| compound | space group | case | method | remark | result | measured |
|---|---|---|---|---|---|---|
| Mo2RuNi | I4/mmm | - | PET-OMat-S (machine-learned potential) | without LO-TO splitting | top zone-centre optical mode 238 cm-1 | - |
| KTlInF7 | Amm2 | - | r2SCAN meta-GGA | - | formation energy per atom -2.57 eV atom⁻¹ | - |
| FeCoPtNi | R3m | (11-20) face, film thickness 5.2 Å | PBEsol+DMFT | - | theoretical energy gap 0.00 eV | - |
| Ru2Co3Al5 | P4/mmm | (110) face, film thickness 8.2 Å | HSE06 hybrid DFT | doubtful: it includes the strain energy of another functional's geometry | surface energy 2.48 J/m^2 | - |
| RbLiPbCl6 | P312 | - | HSE06 hybrid DFT | - | theoretical largest spacing between adjacent energy levels near the Fermi level 4.394 eV; theoretical HOMO-LUMO energy gap ΔE_HL 2.965 eV | - |
| Ba2PtCu | R3m | (11-20) face, film thickness 4.4 Å | r2SCAN meta-GGA | - | theoretical energy gap 0.00 eV | - |
| Mg2Ni3Si | R-3m | neutral nitrogen interstitial, 24-atom supercell | HSE06 hybrid DFT | - | D(E) averaged from about 0.4 eV below to about 0.4 eV above E_F 0.294 states/eV per atom | - |
| CoAg | P3m1 | (11-20) face, film thickness 8.1 Å | HSE12 | doubtful: the cells may be in different spin or electronic states, so their differences needn't come from the stated change | net magnetic moment μ 1.01 μB/atom | - |
| AgC2S2O6F6 (silver(II) triflate) | P-1 | - | rVV10 | - | atomic volume 13.8 Å^3/atom | volume 13.86 Å³/atom (293 K, diffraction) |
| Cd7Se3Te4 | R3m | sulfur on the tellurium site (site 1 of 4), 1 in every 12 substituted | r2SCAN meta-GGA | - | unit cell dimension a 4.487 Å; c-axis length 76.86 Å; ⟨d⟩ from the doped site to its 4 NNs 2.574 Å; relative change in volume per atom -1.554 % | - |
| ordered CuAlSeTe0.5S0.5 | P1 | - | MS0 | - | electron band mass 0.20 m0 | - |
| GaCuO2 | Cmcm | - | HSE06 hybrid DFT | - | theoretical energy gap 2.43 eV | GaCuO2 (phase not stated): optical gap 3.6 eV (direct absorption edge, at F and L points) |